r²SCAN predicts that Ba₃AgP₈F₄₈ in F222 has a volume of 15 Å3/atom.
r²SCANh gives Sn₇Al₁₆CdO₃₂ in Pm a volume of 14 Å3/atom.
HSE gives Ba2CaSnTe4 in Ama2 a volume of 39 Å3/atom.
r²SCAN+D4 gives ZrNbTe4 in P2/m a volume of 29 Å3/atom.
HSEsol predicts that ordered Cs₂Li₂CuGaSe₂.₅S₁.₅ in C2 has a volume of 24 Å3/atom.
r²SCAN+rVV10 gives antimonselite (antimony triselenide) a volume of 28 Å3/atom. As measured, it has a volume of 27.09 Å³/atom (diffraction).
r²SCAN gives ordered Sn₀.₇₅Ge₁.₂₅O₃ in R3̄ a volume of 15 Å3/atom.
r²SCAN+rVV10 gives ScBa₂S₃ in C2/m a volume of 26 Å3/atom.
r²SCAN predicts that Hf₂Y₂N₃F₂ in R3̄m has a volume of 13 Å3/atom.
r²SCAN predicts that TiLu₂O₅ in Cmcm has a volume of 14 Å3/atom.
r²SCAN gives CoLaC₂ in Amm2 a volume of 14 Å3/atom.
HSEsol gives InMg₁₁Se₈S₄ in P1 (treated as non-magnetic) a volume of 25 Å3/atom.